compound & symmetry & system & method & remark & result & experimental value \\
\hline
Ga1 In1 O3 & R32 & -0.75% equibiaxial strain in (10$\bar{1}$0) & PBE & without LO-TO splitting & top zone-centre optical mode 606 cm-1 & - \\
Al2 Ni1 Rh1 & P4/mmm & -1.2% uniaxial deformation along [001] & PW91 & - & cell volume per atom 12.9 A^3/atom & - \\
L11 PtPd & - & -1% equibiaxial strain in (0001) & PBE & - & cell volume per atom 15.3 A^3/atom & - \\
Ga1 In1 Sb2 & P3m1 & -1% equibiaxial strain in (0001) & LDA & - & strain perpendicular to the (0001) plane 0.491 % & - \\
InGa5AlSb7 & R3m & +2.4% biaxial strain in the (10-10) plane, other dimensions held & PET-MAD-S 1.6 (machine-learned potential) & - & E(ε) − E(0) 11.71 meV/atom; mean in-plane stress (negative in compression) 2.487 GPa & - \\
InGa5P3As3 & P3m1 & - & GW (G₀W₀@PBE) & - & calculated bandgap 1.21 eV & - \\
simple cubic elemental tin & - & R$\bar{3}$m before relaxation & optB88-vdW & - & D(E) averaged from about 0.4 eV below to about 0.4 eV above E$_F$ 0.618 states/eV per atom & - \\
fluorite-type Al2Cu & Fm-3m & -3% biaxial strain in the (001) plane & PBEsol & - & density ρ 4.293 g/cm3; average distance from each atom to its closest neighbor 2.455 Å; shortest Al nearest-neighbour distance 2.455 Å; distance from aluminum to the furthest atom in its first coordination sphere 2.455 Å; strain perpendicular to the (001) plane 2.743 % & unstrained Al2Cu (I4/mcm): density = 4.35 g/cm³ \\
Cd3 S1 Te5 Zn3 & P3m1 & - & PBEsol & - & calculated bandgap 0.40 eV & - \\
Ga1 S2 Se2 V1 & P$\bar{6}$m2 & - & optB88-vdW & - & calculated bandgap 0.00 eV & - \\
Rb2SnBrClI4 & I4mm & on the lattice of Cs2SnBrClI4 & PBE & - & calculated bandgap 0.49 eV & - \\
geikielite (magnesium titanium trioxide) & - & - & HSEsol & - & calculated E$_g$^dir 5.317 eV & band gap = 3.7 eV (298 K) \\
WO$_3$ (tungstia) & Cmcm & - & PBEsol & - & calculated bandgap 1.49 eV & WO3 (P21/c): band gap = 2.8 eV (approximate) \\
S1 Se1 W1 & P$\bar{3}$m1 & +1.5% equibiaxial strain in (0001) & GLLB-SC & - & calculated E$_g$^dir 1.801 eV & S1 Se1 W1 (alloy, P63/mmc): optical gap = 1.77 eV (1 layer, micro-photoluminescence peak) \\
HfTiGe2 & Amm2 & - & r2SCAN & doubtful: it includes the strain energy of another functional's geometry & E$_{form}$ -0.47 eV per atom & - \\
Al1 N6 Sc2 Y3 & P3m1 & +2.4% uniaxial deformation along [11$\bar{2}$0] & PBE & - & E(ε) − E(0) 5.430 meV/atom; σ (uniaxial, tension positive) 5.740 GPa & - \\
Sr2HfSnO6 & P4/mmm & - & PBEsol & doubtful & directional harmonic mean hole mass ⟨1/m$_h$*⟩⁻¹ 1.281 m_e & - \\
Cd1 Lu2 S4 & Fd$\bar{3}$m & - & HSE06 & - & calculated E$_g$^dir 2.216 eV & band gap = 2.5 eV (powder, 300 K, optical) \\
κ-Fe3AlC & Pm-3m & - & WC & - & magnetic moment 0.60 μ_B/atom & - \\
VN (vanadium(III) nitride) & P6$_3$/mmc & -0.5% equibiaxial strain in (0001) & GFN1-xTB (tight binding) & without LO-TO splitting & top zone-centre optical mode 459 cm-1 & - \\
Cd1 Cu5 O6 & Cm & - & MACE-MPA-0 (machine-learned potential) & - & bulk elastic modulus 99 GPa & - \\
Cr1 Na1 O6 Sn2 & C2/c & - & r2SCAN & - & largest local spin magnetic moment μ$_{spin}$ 2.910 μ_B & - \\
hexagonal lanthanum sesquioxide & P$\bar{3}$m1 & - & PBEsol & without LO-TO splitting & top zone-centre optical mode 438 cm-1 & highest zone-centre phonon = 408 cm⁻¹ (single crystal, Raman spectroscopy) \\
VO$_2$ (vanadium(IV) oxide) & I4$_1$/amd & - & PBEsol & - & D(E) averaged from about 0.2 eV below to about 0.2 eV above E$_F$ 0.627 states/eV per atom; electron spin polarization in an energy window around E$_F$ 94.84 %; largest local spin magnetic moment μ$_{spin}$ 1.049 μ_B & - \\